DFT results

Task: estimate the r²SCAN+SOC result for cubic strontium tin oxide in Pm-3m (8 GPa).
Answer: calculated Eg 2.70 eV
In experiments on SrSnO3 (orthorhombic perovskite, Pnma) at ambient pressure, the band gap is 4.27 eV (indirect).

Q: What does GW (G₀W₀@PBE) give for indium oxide bromide in Pmmn (uniaxial ε_[010] = +4.5%, ε⊥ = 0)?
A: The calculated Eg is 3.38 eV.

Q: What does GW (G₀W₀@PBE) give for wurtzite BeSe in P63mc?
A: The calculated Eg is 4.40 eV.
Experiment gives BeSe (F-43m) a band gap of 4.0 eV.

Task: estimate the PBEsol+D3 result for CdZn3S3Se in Pm (+1.5% biaxial strain in the (001) plane, other dimensions held).
Answer: calculated Eg 1.41 eV

Q: What does HSE03 give for SrPbNb2O6 in P4/mmm?
A: The calculated Eg is 0.00 eV.

Q: What does DFT (PBE) give for Pt2CoNi in I-4m2?
A: The calculated Eg is 0.00 eV.

Q: What does DFT (PBE) give for LiAlS2 in P3m1 (-3% biaxial strain in the (0001) plane)?
A: The calculated Eg is 1.82 eV.

Q: What does RPBE+SOC give for orthorhombic nickel monogermanide in Pnma (biaxial ε∥ = +3%, (001) plane)?
A: The calculated Eg is 0.00 eV.

Q: What does DFT (PBEsol) give for Zr2Si3C3Sn2 in P3m1?
A: The calculated Eg is 0.00 eV.

Task: estimate the HSE06 hybrid DFT result for rutile GeO2 in P42/mnm (at 10 GPa).
Answer: calculated Eg 4.10 eV
In the lab, GeO2 (rutile, P42/mnm) at ambient pressure shows a band gap of 4.68 eV (10 K, optical absorption).

Q: What does r2SCAN meta-GGA give for dibismuth triselenide in Immm?
A: The calculated Eg is 0.00 eV.
Experiment gives Bi2Se3 (phase not stated) a band gap of 0.3 eV (bulk, approximate).

Task: estimate the rSCAN result for ordered GaP0.5As0.5 in Cm.
Answer: calculated Eg 1.53 eV
Measurements on GaP0.5As0.5 (alloy, F-43m) find a band gap of 2.05 eV.

Task: estimate the DFT (PBE) result for CoNi3Ge2Si2 in P4mm (+1.6% uniaxial deformation along [001]).
Answer: calculated Eg 0.00 eV

Task: estimate the DFT (PBE) result for Ru2PtNi in P4mm (+2.4% biaxial strain in (001), no Poisson relaxation).
Answer: calculated Eg 0.00 eV

Q: What does DFT (PBEsol) give for a sheet of PtSe2?
A: The calculated Eg is 1.36 eV.

Q: What does WC give for BaCa2S3 in P-3m1 (keeping the BaSr2S3 lattice)?
A: The calculated Eg is 2.13 eV.